Computed values

- quaternary Heusler MnCoNiSn, +1% biaxial strain in the (001) plane: PBEsol+DMFT largest lasting moment of a d shell in the paramagnet 3.627 μB, largest instantaneous moment of a d shell 3.761 μB
- orthorhombic RhPt3 in #47: HSEsol computed band gap 0.0 eV
- trigonal LaZrPt2Ge2 in #164: SevenNet-l3i5 (machine-learned potential) bulk modulus 115 GPa
- Ba3In2O6 in I4/mmm, -1% uniaxial strain along [110]: r2SCAN meta-GGA static permittivity 22
- monoclinic Ba3Sr3As2PBr3 in #8: r2SCAN meta-GGA mean electronic relative permittivity 5.139, long-wavelength refractive index (mean over directions) 2.267
- tetragonal Au3In in #123: HSE06 hybrid DFT volume 19 Å³/atom; vs experiment: Au3In (Pmmn): volume = 17.98 Å³/atom (diffraction)
- tetragonal LaLuNb2O8 in #82, on the lattice of LaScNb2O8: MVS computed band gap 4.7 eV
- L12 ZrPt3, -1.5% biaxial strain in the (001) plane: HSE06 hybrid DFT density of states within about 0.2 eV of the Fermi level 0.097 states/eV per atom, energy relative to the unstrained cell 8.484 meV/atom, mean in-plane stress, positive in tension -5.871 GPa
- orthorhombic CoCuSn8 in #21: DFT-LDA density of states within about 0.2 eV of the Fermi level 0.400 states/eV per atom
- GaScAl2N4 in Cm: HSE06 hybrid DFT volume 9 Å³/atom
- rhombohedral cesium hexabromoniobate(V) (CsNbBr6) in #166: SCAN+rVV10 energy of formation -1.5 eV/atom
- ZrAl3-type Pd3In, -2% biaxial strain in the (100) plane: HSE06 hybrid DFT density of states within about 0.2 eV of the Fermi level 0.131 states/eV per atom, energy relative to the unstrained cell 8.488 meV/atom, mean in-plane stress, positive in tension -4.534 GPa
- SnHgSe2 in P63mc: rVV10 energy of formation -0.2 eV/atom
- rhombohedral ordered Sn1.5Ge1.5C in #160: DFT (PBEsol) density of states within about 0.2 eV of the Fermi level 0.327 states/eV per atom
- M-yttrium tantalate, at 4.5 GPa: DFT-LDA volume 11 Å³/atom; vs experiment: YTaO4 (P2/c) at ambient pressure: volume = 12.25 Å³/atom (diffraction)
- tetragonal Li2TlSbO4 in #121: AFQMC cohesive energy 3.990 eV/atom